Computed values

We ran PBEsol on InPtTh (space group P-62m, hexagonal) and found that its cell volume per atom is 22.6 Å³ per atom.
We ran r2SCAN on Ta3Ti3GeSi2 (space group P-62m, hexagonal) and found that its cell volume per atom is 15.9 Å³ per atom.
We ran PBEsol on TaNb4Ga3 (space group I4/mcm) and found that its cell volume per atom is 16.5 Å³ per atom.
We ran PET-OMat-S (machine-learned potential) on MnFePt2Ni8 (space group C2/m) and found that its cell volume per atom is 11.9 Å³ per atom.
We ran r2SCAN on BiZnPd5 (space group P4/mmm, tetragonal) and found that its cell volume per atom is 17.1 Å³ per atom.
When Rb2InBiI6 (space group Fm-3m) is calculated with HSE06, the cell volume per atom is 49.8 Å³ per atom.
We ran r2SCAN+SOC on InTa4 (space group I4/m, tetragonal) and found that its cell volume per atom is 18.8 Å³ per atom.
When Cu2AgCo3 (space group Pm, monoclinic) is calculated with HSE06, the cell volume per atom is 13.3 Å³ per atom.
When GeBi2Se4 (space group R-3m, rhombohedral) is calculated with LDA, the cell volume per atom is 25.5 Å³ per atom.
When SnPb4Te5 (space group I4/mmm, tetragonal) is calculated with r2SCAN, the cell volume per atom is 34.4 Å³ per atom.
When Fe5W3B8 (space group C2) is calculated with MACE-MPA-0 (machine-learned potential), the cell volume per atom is 9.0 Å³ per atom.
We ran PET-OMat-S (machine-learned potential) on pseudobrookite-type ferrous dititanate and found that its cell volume per atom is 12.0 Å³ per atom. In the lab, it shows a volume of 11.62 Å³/atom (diffraction).
We ran r2SCAN on GaTa2 (space group I4/mmm, tetragonal) and found that its cell volume per atom is 17.0 Å³ per atom.
We ran r2SCAN on ordered In0.6Ga0.4P0.8Sb0.2 (space group Cm, monoclinic) and found that its cell volume per atom is 25.2 Å³ per atom.
When AgCu3 (space group C2/m, monoclinic) is calculated with PBEsol (remark: doubtful: it relaxed to a cell whose proportions differ from the given one's by over 8%), the cell volume per atom is 12.7 Å³ per atom.
We ran HSE06+D3 on HfSeH2 (space group R-3m, rhombohedral) and found that its cell volume per atom is 12.6 Å³ per atom.
When Ba2Ga3Ge (space group P6/mmm) is calculated with WC, the cell volume per atom is 27.6 Å³ per atom.
We ran PET-MAD-S 1.6 (machine-learned potential) on AcGaF6 (space group R-3m) and found that its cell volume per atom is 12.7 Å³ per atom.
We ran HSE06 on CuNaBrI (space group P3m1, trigonal) and found that its cell volume per atom is 31.9 Å³ per atom.
We ran r2SCAN+D3(BJ) on Mo8Nb (space group I4/mmm, tetragonal) and found that its cell volume per atom is 15.7 Å³ per atom.
We ran PBEsol on Ta8Ag (space group I4/mmm) and found that its cell volume per atom is 17.6 Å³ per atom.
When Ru6Hf2C (space group Fm-3m, cubic) is calculated with r2SCAN+SOC, the cell volume per atom is 14.0 Å³ per atom.
When NiCo3Ti4 (space group Amm2, orthorhombic) is calculated with PBEsol, the cell volume per atom is 12.9 Å³ per atom.
When HgBiAs (space group P3m1) is calculated with PBEsol, the cell volume per atom is 26.3 Å³ per atom.
When ordered ZrMo0.75W0.25Si (space group C2/m, monoclinic) is calculated with PET-MAD-S 1.6 (machine-learned potential), the cell volume per atom is 17.1 Å³ per atom.
We ran r2SCAN on YSeO3F (space group P2_1/m, monoclinic) and found that its cell volume per atom is 16.7 Å³ per atom.
When Zn2CdS2Se (space group R3m, rhombohedral) is calculated with Stillinger-Weber (force field), the cell volume per atom is 22.2 Å³ per atom.
We ran r2SCAN on Ba2HgSbBi (space group Cmc2_1, orthorhombic) and found that its cell volume per atom is 39.2 Å³ per atom.
We ran rev-vdW-DF2 on SbVS4 (space group P2/m, monoclinic) and found that its cell volume per atom is 21.1 Å³ per atom.
When AlCoLa2O6 (space group R-3, rhombohedral) is calculated with PBEsol, the cell volume per atom is 10.7 Å³ per atom.
When CuPdV3 (space group I4mm, tetragonal) is calculated with MACE-MPA-0 (machine-learned potential), the cell volume per atom is 13.5 Å³ per atom.
When SrO2 (space group Immm) is calculated with r2SCAN+D3(BJ)-ATM, the cell volume per atom is 15.1 Å³ per atom. Measurements on SrO2 (I4/mmm) find a volume of 13.76 Å³/atom (diffraction).